formula; space group; functional; volume [A^3/atom]; measured
TeSe2; C2, monoclinic; r²SCAN+D4; 29.5; -
SrAuP; P63/mmc, hexagonal; r2SCAN; 23.1; -
Cu3Se2; P-421m; r²SCAN+rVV10; 17.1; volume 17.54 Å³/atom (diffraction)
Zr4TaN4; I4/m, tetragonal; r2SCAN; 12.9; -
FeGa2Al; Pmn21; r2SCAN; 15.4; -
HfGeTe3; Pnma, orthorhombic; r²SCAN+rVV10; 31.7; -
AgAuO·H2O; P21, monoclinic; r²SCAN+rVV10; 11.6; -
Ba2GaSe3; C2, monoclinic; r2SCAN; 32.1; -